Simulation summary

## Hf2NbMoN4 (P-6m2), neutral Mo-on-Hf antisite, 32-atom cell
PBE results
average DOS within approximately ±0.4 eV of the Fermi level: 0.397 states/eV per atom

## TaNb2AlCN3 (Pmm2)
PBE results
average DOS within approximately ±0.4 eV of the Fermi level: 0.349 states/eV per atom

## Ti3C2Ge MAX phase
PBE results
average DOS within approximately ±0.4 eV of the Fermi level: 0.315 states/eV per atom

## HfTaNbC3 (P-3m1), Zr substituting for Hf, 1 in 6
PBE results
average DOS within approximately ±0.4 eV of the Fermi level: 0.278 states/eV per atom

## TaWS2Se2 (P3m1), Se_W (q = 0), 24-atom cell
LDA results
average DOS within approximately ±0.4 eV of the Fermi level: 0.492 states/eV per atom

## δ-HfN
PBE+SOC results
average DOS within approximately ±0.4 eV of the Fermi level: 0.305 states/eV per atom

## CrTiS4 (Cmmm), V_Ti (q = 0), 24-atom cell
vdW-DF-C09 results
average DOS within approximately ±0.4 eV of the Fermi level: 0.607 states/eV per atom
spin polarization near the Fermi level: 40.14 %
total spin moment per cell: 5.517 μ_B
highest spin magnetic moment among all atomic sites: 2.030 μ_B

## WRuN (P4/nmm), neutral N vacancy, 24-atom cell
LDA results
average DOS within approximately ±0.4 eV of the Fermi level: 0.702 states/eV per atom

## Hf2ZrC3 (P-3m1)
LDA results
average DOS within approximately ±0.4 eV of the Fermi level: 0.151 states/eV per atom

## L12 PtNi3
PBE results
average DOS within approximately ±0.4 eV of the Fermi level: 1.533 states/eV per atom
spin polarization near the Fermi level: -53.81 %
highest spin magnetic moment among all atomic sites: 0.688 μ_B

## VMoN2 (P-3m1)
LDA results
average DOS within approximately ±0.4 eV of the Fermi level: 0.460 states/eV per atom

## Ni7PtGeSi3 (Pm)
PBEsol results
average DOS within approximately ±0.4 eV of the Fermi level: 0.403 states/eV per atom

## Si7C (Amm2), Al substituting for Si (site 5 of 5), 1 in 28
PBE results
average DOS within approximately ±0.4 eV of the Fermi level: 0.137 states/eV per atom

## Ga2NAs (R3m), Te_As, 25% Te
rSCAN results
average DOS within approximately ±0.4 eV of the Fermi level: 0.124 states/eV per atom

## fcc Co
RPBE results
average DOS within approximately ±0.4 eV of the Fermi level: 1.113 states/eV per atom
spin polarization near the Fermi level: -63.58 %
highest spin magnetic moment among all atomic sites: 1.646 μ_B
measured: Co (cubic close-packed (fcc), nanocrystalline, Fm-3m): ordered moment 1.8 μB (film, 21.6 nm, for Co, 300 K, SQUID magnetometry)

## RuMo3Si8 (Cmmm)
WC results
average DOS within approximately ±0.4 eV of the Fermi level: 0.337 states/eV per atom

## tetragonal Fe2As
revPBE results
average DOS within approximately ±0.4 eV of the Fermi level: 0.958 states/eV per atom
spin polarization near the Fermi level: -52.79 %
highest spin magnetic moment among all atomic sites: 2.511 μ_B
measured: ordered moment 1.28 μB (for Fe, neutron diffraction)

## Co3Ag3Cu3InPd2 (P3m1)
PBEsol results
average DOS within approximately ±0.4 eV of the Fermi level: 0.735 states/eV per atom
spin polarization near the Fermi level: -51.63 %
highest spin magnetic moment among all atomic sites: 1.637 μ_B
enthalpy of mixing ΔH_mix from the P3m1 end members CoAgCuIn and CoAgCuPd: -58.05 meV per atom

## HfSi (C2/c)
PBE results
average DOS within approximately ±0.4 eV of the Fermi level: 0.311 states/eV per atom

## NaGa4 (I4/mmm), B_i (q = 0), 25-atom cell
r2SCAN+D3(BJ) results
average DOS within approximately ±0.4 eV of the Fermi level: 0.260 states/eV per atom

## Ti2CN (R-3m)
optB88-vdW results
average DOS within approximately ±0.4 eV of the Fermi level: 0.330 states/eV per atom

## Ir2PtNiSi4 (Pm), Sb_Si (site 2 of 4), 1 in 16
PBE results
average DOS within approximately ±0.4 eV of the Fermi level: 0.265 states/eV per atom

## HfSeTe, sheet
PBEsol results
average DOS within approximately ±0.4 eV of the Fermi level: 0.223 states/eV per atom

## NbMoCN (P3m1), W_Nb, 1 in 9
r2SCAN results
average DOS within approximately ±0.4 eV of the Fermi level: 0.291 states/eV per atom